Simulation summary

Q: What does r2SCAN+U give for Al1 O8 Ti3 [Pmmn]?
A: The ΔE$_f$ is -3.08 eV/atom.

Task: estimate the r²SCAN result for InVO$_4$-V.
Answer: ΔE$_f$ -2.23 eV/atom

Q: What does r2SCAN+rVV10 give for In2Se3 [R3m]?
A: The ΔE$_f$ is -0.67 eV/atom.
Measurements on it find a formation enthalpy of -275.8 kJ/mol, or -0.5717 eV/atom (recommended value from an assessment of experiments).

Q: What does r²SCAN give for ZnTaO3 [P-1]?
A: The ΔE$_f$ is -2.39 eV/atom.

Task: estimate the r²SCAN result for Ge1 La1 O6 Sc1 Sr1 [R3].
Answer: ΔE$_f$ -3.18 eV/atom

Q: What does r2SCAN+rVV10 give for RbTlAt4 [I4mm]?
A: The ΔE$_f$ is -0.69 eV/atom.

Q: What does r2SCAN+rVV10 give for C8 K1 [Fddd]?
A: The ΔE$_f$ is -0.04 eV/atom.
In experiments on it, the formation enthalpy is -32.1 kJ/mol.

Task: estimate the r2SCAN+rVV10 result for Ag8MnIn7Te12Se3I [P1].
Answer: ΔE$_f$ -0.35 eV/atom